DFT results

* K2TiO2S [Cmcm]: AFQMC on the volume (with the RPA's size correction and r2SCAN+rVV10's curve) AFQMC atomic volume 18.82 A^3/atom, AFQMC bulk modulus 39 GPa
* AlWO4 [C2/m]: AFQMC on the volume (with the RPA's size correction) AFQMC atomic volume 9.88 A^3/atom, volume correction ΔV/V from AFQMC -0.2 %, AFQMC bulk modulus 272 GPa [experiment: volume = 9.78 Å³/atom (diffraction)]
* α-Ga2O3 [R-3c, no. 167]: AFQMC on the volume (with the RPA's size correction) AFQMC atomic volume 9.69 A^3/atom, volume correction ΔV/V from AFQMC 0.5 %, AFQMC bulk modulus 230 GPa [experiment: bulk modulus = 220 GPa (powder, synchrotron X-ray diffraction in a diamond-anvil cell); Ga2O3 (C2/m): volume = 10.44 Å³/atom (273 K, diffraction)]
* Li2C2O4·8H2O [P-1, no. 2]: AFQMC on the volume (with the RPA's size correction and r2SCAN+rVV10's curve) AFQMC atomic volume 7.48 A^3/atom
* SrC2-II [C2/c, no. 15]: AFQMC on the volume (with the RPA's size correction) AFQMC atomic volume 19.11 A^3/atom, volume correction ΔV/V from AFQMC -0.8 %, AFQMC bulk modulus 50 GPa [experiment: volume = 19.25 Å³/atom (diffraction)]
* orthorhombic-II ZrO2: AFQMC on the volume (with the RPA's size correction and r2SCAN's curve) AFQMC atomic volume 9.99 A^3/atom, AFQMC bulk modulus 235 GPa [experiment: bulk modulus = 332 GPa (cotunnite, high-pressure phase); ZrO2 (P21/c): volume = 11.73 Å³/atom (298 K, diffraction)]
* TiThO4 [I41/a, no. 88]: AFQMC on the volume (with the RPA's size correction and r2SCAN's curve) AFQMC atomic volume 13.08 A^3/atom, AFQMC bulk modulus 178 GPa
* ZrLuO3F [R-3m, no. 166]: AFQMC on the volume (with the RPA's size correction and r2SCAN's curve) AFQMC atomic volume 11.74 A^3/atom